Calculated properties

LaAu3Ga4 (P4/mmm) by r2SCAN+rVV10 → atomic volume 19.9 Å³/atom
Ca$_{2}$InN (Cmcm) by r2SCAN+rVV10, for the best-conducting or the mean polarisation (remark: above a zero of ε1 at 0.43 eV that is too damped to count) → energy ħω_pl of the lowest plasma resonance (highest-conductivity or mean polarisation) 11.17 eV
zinc-blende Ge$_{0.5}$Si$_{0.5}$ by r2SCAN, for one domain at 0 K → unsigned longitudinal piezoelectric modulus d in the c direction 0.0 pC/N
MgZnTeSe (R3m) by r2SCAN → lattice thermal conductivity κ$_{a}$ at room temperature from r2SCAN BTE calculations 15.27 W m⁻¹ K⁻¹, phonon thermal conductivity along b at room temperature from r²SCAN Boltzmann transport calculations 15.27 W m⁻¹ K⁻¹, r2SCAN BTE lattice thermal conductivity along c at room temperature 11.45 W m⁻¹ K⁻¹, Λ$_{50}$ at room temperature (phonon BTE, r2SCAN) 99.1 nm, average lattice thermal conductivity κ$_{L}$ at room temperature without isotope scattering (Boltzmann transport equation, r2SCAN) 14.75 W m⁻¹ K⁻¹, 4-phonon to total scattering rate ratio for heat-carrying modes (phonon BTE, r2SCAN, 300 K) 14.8 %
(101)-oriented MnCoSi$_{4}$ surface (I4/m) by r2SCAN → surface energy σ 1.54 J m-2
AgZn$_{2}$GaSe$_{2}$S$_{2}$ (Cm) by HSE06 → calculated VBM–CBM gap 1.46 eV
Gd$_{2}$Os (Pnma) by r2SCAN+rVV10 (remark: the magnetic order is undecided) → magnetic moment 4.86 Bohr magnetons per atom
La$_{2}$Sn$_{2}$O$_{7}$ (lanthanum stannate) (Fd$\bar{3}$m), (331) facet by r2SCAN (remark: may be polar) → surface energy σ 1.45 J m-2
Fe7Ni (Im-3m) by r2SCAN → D$_{calc}$ 8.04 g/cm^3, ΔE vs. competing phases 2 meV per atom, cohesive energy 4.71 eV per atom, density of states at the Fermi energy 0.30 per eV per atom
(114)-oriented Li$_{2}$HgTl surface (P4/mmm) by r2SCAN+rVV10 → surface energy σ 0.73 J m-2
ordered Hf$_{0.75}$Zr$_{0.25}$C (Pm$\bar{3}$m) by PBEsol → shear elastic modulus 186 GPa, Young's modulus E 445 GPa
Sr$_{2}$SbH (P4/nmm) by r2SCAN+rVV10 → atomic volume 26.8 Å³/atom
ScV$_{3}$O$_{9}$ (C2/c) by r2SCAN+U → atomic volume 16.5 Å³/atom
CsZnGaF6 (Imma) by r2SCAN0 → static ε$_{r}$ 9.8
Al$_{2}$O$_{3}$ (aluminum oxide) (Pna2$_{1}$) by r2SCAN → D$_{calc}$ 3.77 g/cm^3, ΔE vs. competing phases 25 meV per atom, cohesive energy 6.42 eV per atom; vs experiment: density = 3.72 g/cm³ (κ); Al2O3 (phase not stated): cohesive energy = 6.3761 eV per atom (298 K, standard enthalpy of atomisation)
RbK2Au3P2 (R-3m), (0001) surface by r2SCAN+rVV10 → surface energy σ 0.41 J m-2
ZrRhCu (Cmcm) by PBEsol → shear elastic modulus 57 GPa, Young's modulus E 153 GPa
BaIn$_{3}$Sn$_{2}$ (P$\bar{3}$m1) by r2SCAN+rVV10 → bulk modulus 38 GPa
RbCaIBr$_{2}$ (P4mm) by r2SCAN+rVV10 → magnetic moment 0.00 Bohr magnetons per atom
Sc4S3 (R-3m) by r2SCAN → electrical resistivity of a square nanowire 8 nm wide at room temperature (r2SCAN, with any SOC correction) 124.9 μΩ·cm, electron transport relaxation time τ$_{tr}$ at room temperature (Drude model, r2SCAN, incl. any SOC correction) 14.5 fs, phonon-limited resistivity at 77 K from the Ziman formula (r2SCAN, including any spin-orbit correction) 13.11 μΩ·cm, plasma frequency ω$_{p}$ (r²SCAN, with any spin-orbit correction) 1.88 eV, temperature coefficient of the phonon-limited resistivity at room temperature (r2SCAN, with any spin-orbit correction) 0.374 % per K, resistivity anisotropy ρ$_{max}$/ρ$_{min}$ 1.26
ordered Hf$_{0.2}$Zr$_{0.8}$C (I4/mmm) by r2SCAN → electron-phonon resistivity at 300 K 18.7 μΩ·cm
rutile manganese dioxide by r2SCAN+U, quasi-harmonic to first order → mean linear thermal expansivity α (r2SCAN+U, T = 300 K) 4.7 ppm/K, r2SCAN+U mean CLTE, 300 K to 1000 K 6.5 ppm/K, average Grüneisen parameter at room temperature (r2SCAN+U) 1.10, r2SCAN+U thermal pressure coefficient at room temperature 3.39 MPa/K; vs experiment: linear thermal expansion coefficient = 8.53 10⁻⁶/K (powder, 298 to 673 K, high-temperature in situ X-ray diffraction in air)
Al$_{17}$O$_{21}$N$_{3}$ (P1) by r2SCANh → ΔE$_{f}$ -3.04 eV per atom
MgS (magnesium sulphide) (F$\bar{4}$3m) by Boltzmann equation in r2SCAN → off-diagonal share of the lattice thermal conductivity at room temperature from r2SCAN Boltzmann transport 0.00 %, max-to-min anisotropy ratio of the phonon thermal conductivity at room temperature from r²SCAN BTE calculations 1.00, smallest eigenvalue of the κ$_{L}$ tensor at room temperature (r2SCAN-BTE) 43.36 W m⁻¹ K⁻¹, mean ratio of phonon line width to phonon frequency at room temperature (DFT-BTE, r2SCAN) 0.60 %, orientationally averaged κ$_{lat}$ at room temperature from r2SCAN 43.0 W m⁻¹ K⁻¹
ordered CdTe$_{0.5}$S$_{0.5}$ (I$\bar{4}$2d) by a model fitted to full electron-phonon transport (PBEsol, on bands fitted to HSE06's) → highest direction-averaged electron power factor (PF), modelled by a fit to full matrix elements 5.7 μW/(cm K²)
HfZnAl$_{2}$ (P4/mmm) by Eliashberg theory (on r2SCAN's linear response, with PBEsol's spin-orbit correction) → linear specific heat coefficient γ$_{el}$ (r2SCAN, incl. any SOC correction) 2.61 mJ/(mol K²), superconducting transition temperature from anisotropic Eliashberg theory in r2SCAN, including any correction for spin-orbit coupling 0.0 K, electron-phonon coupling constant λ 0.19, isotropic Eliashberg T$_{c}$ 0.0 K, λ$_{ep}$⟨(ħω)²⟩ in r²SCAN, including any correction for spin–orbit coupling 130 meV², Allen-Dynes logarithmic average frequency ω$_{ln}$ (r2SCAN, any SOC correction included) 21.6 meV
rutile germania by r2SCAN+U → calculated smallest direct gap 2.51 eV; vs experiment: band gap = 4.68 eV (rutile)
(121)-oriented SnV$_{4}$O$_{12}$ surface (P$\bar{1}$) by r2SCAN+rVV10 → surface energy σ 0.74 J m-2
SrPd$_{3}$Tl$_{2}$ (P6/mmm) by r2SCAN, intrinsic part, bands filled at 300 K → unconventional spin Hall conductivity (r²SCAN, spin polarisation along the spin flow) 267 ħ/e S/cm, spin Hall conductivity σ$_{SH}$ from the r2SCAN meta-GGA 378 ħ/e S/cm
La$_{7}$Ni$_{3}$ (P6$_{3}$mc) by PBEsol → atomic volume 26.8 Å³/atom; vs experiment: volume = 28.83 Å³/atom (diffraction)
(100)-oriented TiTa$_{3}$C$_{4}$ surface (I4/mmm) by r2SCAN → surface energy σ 1.78 J m-2
Lu(SeO$_{3}$)Cl (Pnma) by r2SCAN → bulk modulus 48 GPa